Computed values

[mBEEF] monoclinic CoTlSi in P21/m: ΔH_f = 0.11 eV atom⁻¹
[r²SCAN+SOC] cubic Pd2NiSn in Fm-3m, on the lattice of Pd2AgSn: density of states within about 0.2 eV of the Fermi energy = 0.783 states/eV per atom, maximum site-projected spin moment = 0.533 Bohr magnetons, magnitude of the largest atomic orbital magnetic moment = 0.083 Bohr magnetons
[rVV10] trigonal Sn3TeSe5 in P3m1: atomic volume = 28.0 Å3/atom
[SCAN+rVV10] MnS in I-4m2: atomic volume = 21.0 Å3/atom [lab value: MnS (F-43m): volume = 21.95 Å³/atom (diffraction)]
[GGA-PBEsol] HfMn4Zn in F-43m: atomic volume = 12.5 Å3/atom
[GGA-PBEsol] Nb5V in Cmmm: density of states within about 0.2 eV of the Fermi energy = 1.573 states/eV per atom, G_VRH = 27.60 GPa, aggregate Young's modulus Y (VRH) = 78.80 GPa, Poisson's ratio ν_H in the Hill approximation = 0.428, longitudinal sound speed in the polycrystalline material = 5.072 km/s, polycrystalline transverse sound velocity = 1.803 km/s
[rVV10] trigonal Ag2Ga2STe3 in P3m1 (remark: without LO-TO splitting): highest phonon wavenumber at q = 0 (without LO–TO splitting) = 260 1/cm
[GGA-PBEsol] Ba2InO3Cl in P4/nmm: calculated bandgap energy = 2.13 eV
[SevenNet-0 (machine-learned potential)] cubic NbCo2Pt in Fm-3m: lowest zone-centre optic mode frequency (negative when imaginary) = 63.81 1/cm
[r2SCAN meta-GGA] orthorhombic Nb3Al5 in Fmm2: ΔH_f = -0.20 eV atom⁻¹
[HISS+SOC] tetragonal Cs2Li4BrCl5 in I-42m: calculated bandgap energy = 7.23 eV
[DD-PBE0] 3C-SiC in F-43m: calculated smallest direct gap = 5.719 eV [lab value: smallest direct gap = 6.0 eV (3C, 298 K)]
[r2SCAN meta-GGA] tetragonal Ba2LaNbO6 in I4/m, -0.8% uniaxial strain along [100]: lowest zone-centre optic mode frequency (negative when imaginary) = -47.23 1/cm
[HISS] ZrCuAl2 in P4/mmm: density of states within about 0.2 eV of the Fermi energy = 0.276 states/eV per atom, ⟨v_F⟩ = 7.437 10⁵ m/s
[TASK] InB3N4 in P-43m, +2% biaxial strain in the (111) plane: calculated bandgap energy = 4.28 eV
[PET-OMat-S (machine-learned potential)] trigonal Sr3Ag2Sn2P4 in P-3m1, on the lattice of Sr3Ag2Zn2P4 (remark: without LO-TO splitting): highest phonon wavenumber at q = 0 (without LO–TO splitting) = 292 1/cm